formula; symmetry; functional; calculated band gap E_g [eV]; observed
monoclinic Ba6Y2Al4O15; P2/c; r2SCAN meta-GGA; 4.58; -
trigonal Lu2O2Te; P-3m1; r2SCAN meta-GGA; 0.68; -
hexagonal Ti3CrC4; P63/mmc; r2SCAN meta-GGA; 0.00; -
tetragonal Zn2Pt2SnO8; P43212; r2SCAN meta-GGA; 1.76; -
Mo2Os2N; P-6m2; vdW-DF-cx; 0.00; -
Zn4SiO6; I-4; HSE06 hybrid DFT; 3.67; -
monoclinic Ag2PdPtS4; C2/m; HSE06 hybrid DFT; 1.24; -
orthorhombic MgIn4P4Te; Imm2; HSE06 hybrid DFT; 1.59; -
tetragonal BeB2CN4; I-42m; GW (G₀W₀@r2SCAN); 6.33; -
monoclinic AcSbSe3; P21/c; r2SCANh; 2.18; -
tetragonal Sr2GaNbO6; I4/m; HSE06 hybrid DFT; 4.96; band gap = 3.8 eV (powder, diffuse reflectance)
tetragonal ZnB2Se4; I-4; DD-r2SCANH with spin-orbit coupling; 3.33; -
monoclinic ZrNbO3N; P21/c; HSE06 hybrid DFT; 2.78; -
tetragonal CuAlGeSiAs4; I-4; DD-r2SCANH with spin-orbit coupling; 1.06; -
MgMoAl2B8; P6/mmm; r2SCAN meta-GGA; 0.00; -
monoclinic NiCr2O7; P21/c; r2SCAN+U; 2.30; -
PdGe2O6; P42/mnm; HSE06 hybrid DFT; 2.69; -
trigonal LiSiSe; P-3m1; HSE06 hybrid DFT; 1.18; -
rhombohedral Cs5InPb8; R-3m; r2SCAN+rVV10; 0.61; -
tetragonal RbAlTe2; I4/mcm; HSE06 hybrid DFT; 2.57; -
zinc-blende AlAs; F-43m; r2SCAN+rVV10; 1.75; band gap = 2.17 eV (298 K)
tetragonal Fe2Ga2AlN5; I-4m2; r2SCAN meta-GGA; 0.78; -
rhombohedral Al4ZrCN4; R3m; DD-RSH-CAM with spin-orbit coupling; 1.90; -
monoclinic ZnGaAlSiN4; Pc; HSE06 hybrid DFT; 4.76; -